DFT results

We ran HISS on Al3BN2P2 in P-4m2 (+2.4% biaxial strain in the (001) plane, other dimensions held) (remark: without LO-TO splitting) and found that its ω_max(Γ) is 738 1/cm.
When HfCoZn in Cmcm (+1.5% uniaxial deformation along [100]) is calculated with PBEsol (remark: without LO-TO splitting), the ω_max(Γ) is 267 1/cm.
We ran r²SCAN+D3(BJ) on Mg3S2Se in Immm (remark: without LO-TO splitting) and found that its ω_max(Γ) is 291 1/cm.
We ran PBEsol on Ag3Cu in Pmm2 (remark: without LO-TO splitting) and found that its ω_max(Γ) is 199 1/cm.
When MgAlGaSnAs4 in I-4 (at 4 GPa) is calculated with r2SCAN (remark: without LO-TO splitting), the ω_max(Γ) is 359 1/cm.
When Zn5Se3Te2 in Imm2 is calculated with PBEsol (remark: without LO-TO splitting), the ω_max(Γ) is 224 1/cm.
When MgLaAg2 in R-3m is calculated with PET-OMAD-S (machine-learned potential) (remark: without LO-TO splitting), the ω_max(Γ) is 223 1/cm.
When Pb2C in I-4m2 is calculated with HISS (remark: without LO-TO splitting), the ω_max(Γ) is 577 1/cm.
When LiMg2GaS4 in I-42m is calculated with SevenNet-0 (machine-learned potential) (remark: without LO-TO splitting), the ω_max(Γ) is 313 1/cm.
When K2NiF4-type Ca2SiO4 in I4/mmm ((100) in-plane biaxial strain of +2%) is calculated with HSE06 (remark: without LO-TO splitting), the ω_max(Γ) is 782 1/cm.
We ran HSE06 on ScCdGa in P-6m2 (remark: without LO-TO splitting) and found that its ω_max(Γ) is 204 1/cm.
We ran PET-OMat-S (machine-learned potential) on MoO2 in P4_2/mnm (in the VO2 lattice) (remark: doubtful: it relaxed to a cell whose proportions differ from the given one's by over 8%; without LO-TO splitting) and found that its ω_max(Γ) is 847 1/cm. As measured, MoO2 (monoclinic, P21/c) has a highest zone-centre phonon of 740 cm⁻¹ (film, Raman spectroscopy).
We ran PET-OMat-S (machine-learned potential) on LiMg2NS in P4/mmm (remark: without LO-TO splitting) and found that its ω_max(Γ) is 672 1/cm.
We ran HSE06 on PdZr2 in I4/mcm (remark: without LO-TO splitting) and found that its ω_max(Γ) is 229 1/cm.
When MgMnSn in P4/nmm is calculated with PBEsol (remark: without LO-TO splitting), the ω_max(Γ) is 258 1/cm.
We ran r²SCAN+D3(BJ) on HP1-SiS2 in P21/c (+2.4% uniaxial strain along [010], other dimensions held) (remark: without LO-TO splitting) and found that its ω_max(Γ) is 604 1/cm. In experiments on unstrained SiS2 (bulk chain structure of edge-sharing tetrahedra, Ibam), the highest zone-centre phonon is 630 cm⁻¹ (Raman).
When full-Heusler TiFe2Ge in Fm-3m (in the TiFe2Si lattice) is calculated with LDA (remark: without LO-TO splitting), the ω_max(Γ) is 332 1/cm.
When Cs2Li4PSb in Pmm2 is calculated with HSEsol+SOC (remark: without LO-TO splitting), the ω_max(Γ) is 462 1/cm.
When Fr2RbH3 in I4/mmm ((100) in-plane biaxial strain of -3%) is calculated with PBEsol (remark: without LO-TO splitting), the ω_max(Γ) is 687 1/cm.
When Ag2GeMoN4 in I-4 is calculated with r2SCAN (remark: without LO-TO splitting), the ω_max(Γ) is 934 1/cm.
When RhNi2Zn3 in P4/mmm is calculated with PBEsol (remark: without LO-TO splitting), the ω_max(Γ) is 246 1/cm.
We ran r2SCAN on 8H-ZnS ((10-10) in-plane biaxial strain of -1.2%) (remark: without LO-TO splitting) and found that its ω_max(Γ) is 348 1/cm. Experimentally, unstrained ZnS (F-43m) has a highest zone-centre phonon of 277.5 cm⁻¹ (16 K, Raman scattering).
When CaAgCuSi2 in I-4m2 (P = 6 GPa) is calculated with PET-MAD-S 1.6 (machine-learned potential) (remark: without LO-TO splitting), the ω_max(Γ) is 483 1/cm.
When MgTi2Au3 in P4/mmm is calculated with SevenNet-l3i5 (machine-learned potential) (remark: doubtful: it relaxed to a cell whose proportions differ from the given one's by over 8%; without LO-TO splitting), the ω_max(Γ) is 214 1/cm.